Calculated properties

We ran TM on Zr4CN3 in Pm-3m and found that its electronic DOS in a window of about ±0.2 eV centered on the Fermi energy is 0.290 states/eV per atom.
When Y3Ru2Au in P4/mmm (+1.5% uniaxial strain along [100]) is calculated with DFT-PBEsol, the electronic DOS in a window of about ±0.2 eV centered on the Fermi energy is 0.535 states/eV per atom, the strain energy is 1.999 meV/atom and the uniaxial stress σ (positive in tension) is 1.864 GPa.
When MgIrZn in Amm2 is calculated with DFT-PBEsol, the electronic DOS in a window of about ±0.2 eV centered on the Fermi energy is 0.252 states/eV per atom, the Hill shear modulus is 65.60 GPa, the E_Hill is 170.6 GPa, the direction-averaged Drude plasma frequency is 4.880 eV, the product of resistivity and electron mean free path, averaged over directions is 15.46 10⁻¹⁶ Ω m² and the VRH Poisson's ratio is 0.300.
We ran DFT-r2SCAN on hexagonal ZrO (+0.8% strain applied along the [1-100] axis) and found that its electronic DOS in a window of about ±0.2 eV centered on the Fermi energy is 0.032 states/eV per atom, its strain energy is 0.762 meV/atom and its uniaxial stress σ (positive in tension) is 2.384 GPa.
We ran r²SCAN+SOC on MgCu2ZnGa2 in P-3m1 and found that its electronic DOS in a window of about ±0.2 eV centered on the Fermi energy is 0.254 states/eV per atom.
When HfZrTiTe6 in P312 is calculated with DFT-r2SCAN, the electronic DOS in a window of about ±0.2 eV centered on the Fermi energy is 0.312 states/eV per atom.
We ran DFT-r2SCAN on HfSe in P63/mmc (lattice fixed to that of TiSe) and found that its electronic DOS in a window of about ±0.2 eV centered on the Fermi energy is 0.378 states/eV per atom and its mean Fermi speed is 4.420 10⁵ m/s.
We ran TPSS on CoAl3 in Cmcm and found that its electronic DOS in a window of about ±0.2 eV centered on the Fermi energy is 0.448 states/eV per atom.
When ScCu2Sn3 in P6/mmm (lattice fixed to that of ScCu2Al3) is calculated with DFT-HSE06, the electronic DOS in a window of about ±0.2 eV centered on the Fermi energy is 0.342 states/eV per atom.
We ran r²SCAN+SOC on HfZrRu2Sb2 in P-4m2 and found that its electronic DOS in a window of about ±0.2 eV centered on the Fermi energy is 1.244 states/eV per atom.
We ran r²SCAN+SOC on VZn2Al in P4/mmm (lattice fixed to that of NbZn2Al) and found that its electronic DOS in a window of about ±0.2 eV centered on the Fermi energy is 0.330 states/eV per atom and its mean Fermi speed is 4.529 10⁵ m/s.
We ran DFT-HSE06 on Sc2ZnIn in Fm-3m and found that its electronic DOS in a window of about ±0.2 eV centered on the Fermi energy is 0.520 states/eV per atom and its mean Fermi speed is 4.122 10⁵ m/s.
We ran MS-PBEl on SrAg2GeSi in I4mm and found that its electronic DOS in a window of about ±0.2 eV centered on the Fermi energy is 0.287 states/eV per atom.
When Sc4PSe3 in Pm-3m is calculated with DFT-HSE06 (remark: doubtful), the electronic DOS in a window of about ±0.2 eV centered on the Fermi energy is 0.465 states/eV per atom.
When CaLuS2 in P63/mmc is calculated with mBEEF, the electronic DOS in a window of about ±0.2 eV centered on the Fermi energy is 0.347 states/eV per atom.
We ran DFT-PBEsol on RuCo2Ag in P3m1 and found that its electronic DOS in a window of about ±0.2 eV centered on the Fermi energy is 0.912 states/eV per atom, its mean Fermi speed is 3.234 10⁵ m/s, its near-EF spin polarization is -5.22 % and its largest atomic spin magnetic moment is 1.730 Bohr magnetons.
When ZrTiCu in P4/mmm is calculated with DFT-PBEsol, the electronic DOS in a window of about ±0.2 eV centered on the Fermi energy is 0.619 states/eV per atom, the Hill shear modulus is 51.60 GPa, the E_Hill is 136.1 GPa, the C11 is 195.2 GPa, the C12 is 71.57 GPa and the C13 is 109.2 GPa.
When Sr2LiSi in Amm2 (lattice fixed to that of Sr2CuSi) is calculated with DFT-HSE06, the electronic DOS in a window of about ±0.2 eV centered on the Fermi energy is 0.579 states/eV per atom and the mean Fermi speed is 3.258 10⁵ m/s.
We ran r²SCAN+rVV10 on WZr2S3Se3 in P3m1 and found that its electronic DOS in a window of about ±0.2 eV centered on the Fermi energy is 0.221 states/eV per atom.
When ScAuTe3 in Cmc21 is calculated with r²SCAN+rVV10, the electronic DOS in a window of about ±0.2 eV centered on the Fermi energy is 0.463 states/eV per atom.
When Au in Fm-3m (+3% biaxial strain in the (111) plane) is calculated with DFT (LDA), the electronic DOS in a window of about ±0.2 eV centered on the Fermi energy is 0.283 states/eV per atom, the mean Fermi speed is 13.47 10⁵ m/s, the direction-averaged Drude plasma frequency is 8.926 eV, the Drude plasma frequency for light polarized in the basal plane is 8.870 eV, the free-carrier plasma energy in the c direction is 9.037 eV and the product of resistivity and electron mean free path, averaged over directions is 8.420 10⁻¹⁶ Ω m². Measurements on unstrained Au (Fm-3m) find a plasma energy of 9.03 eV (Drude fit by eye to infrared optical constants), a plasma energy of 8.6 eV (Drude model) and a plasma energy of 9.01 eV (unscreened Drude value).
When FeSi2 in Fm-3m ((001) biaxial strain, ε = +2.4%) is calculated with WC, the electronic DOS in a window of about ±0.2 eV centered on the Fermi energy is 0.866 states/eV per atom, the mean Fermi speed is 4.042 10⁵ m/s, the strain energy is 5.450 meV/atom and the half-trace of the in-plane stress tensor (compression negative) is 3.509 GPa.
When Hf2Ru3Ni in R-3m is calculated with LAK, the electronic DOS in a window of about ±0.2 eV centered on the Fermi energy is 1.065 states/eV per atom.
We ran HISS on Ba2Cu3S5 in Cmmm ((001) biaxial strain, ε = +3%) (remark: doubtful: it relaxed to a cell whose proportions differ from the given one's by over 8%) and found that its electronic DOS in a window of about ±0.2 eV centered on the Fermi energy is 0.094 states/eV per atom, its strain energy is 18.36 meV/atom and its half-trace of the in-plane stress tensor (compression negative) is 3.751 GPa.
We ran DFT-r2SCAN on Ti2PdAg in Fm-3m and found that its electronic DOS in a window of about ±0.2 eV centered on the Fermi energy is 0.990 states/eV per atom, its mean Fermi speed is 3.124 10⁵ m/s, its near-EF spin polarization is 32.61 % and its largest atomic spin magnetic moment is 0.867 Bohr magnetons.
We ran DFT-HSE06 on Hf2GaSb3 in P-4m2 and found that its electronic DOS in a window of about ±0.2 eV centered on the Fermi energy is 0.289 states/eV per atom.
When MgCu6In in P-6m2 is calculated with DFT-PBEsol, the electronic DOS in a window of about ±0.2 eV centered on the Fermi energy is 0.319 states/eV per atom.
We ran SOGGA11 on Ag2Al in C2/c (lattice fixed to that of Ag2In) and found that its electronic DOS in a window of about ±0.2 eV centered on the Fermi energy is 0.357 states/eV per atom.
We ran DFT-r2SCAN on NbIrZn in Cmcm and found that its electronic DOS in a window of about ±0.2 eV centered on the Fermi energy is 0.452 states/eV per atom.
When CrB-type ScSi (-3% axial strain along [010] at fixed cross-section) is calculated with WC, the electronic DOS in a window of about ±0.2 eV centered on the Fermi energy is 0.528 states/eV per atom and the mean Fermi speed is 4.238 10⁵ m/s.
We ran r²SCAN+rVV10 on ZrRhNiIn in F-43m and found that its electronic DOS in a window of about ±0.2 eV centered on the Fermi energy is 0.711 states/eV per atom and its mean Fermi speed is 3.976 10⁵ m/s.
We ran AM05 on NbV5 in P-3m1 and found that its electronic DOS in a window of about ±0.2 eV centered on the Fermi energy is 1.604 states/eV per atom.